- cubic SrBi₃ [No. 221]: r2SCAN+rVV10 magnetization M 0.00 Bohr magnetons per atom
- TaWB2 [I41md]: r²SCAN bulk modulus K 330 GPa; vs measured: Ta0.5W0.5B (alloy, Cmcm): bulk modulus 337 GPa (radial X-ray diffraction in a diamond-anvil cell)
- hexagonal GaV₄N₃ [No. 187]: LDA density 6.92 g/cm³, energy above the convex hull of competing phases 30 meV atom⁻¹, DOS at the Fermi level 0.23 per eV per atom
- triclinic Rb₅Ge₂H₄(013̄) slab [No. 2]: r²SCAN (remark: perhaps lowered by a distortion) surface energy σ 0.12 J/m^2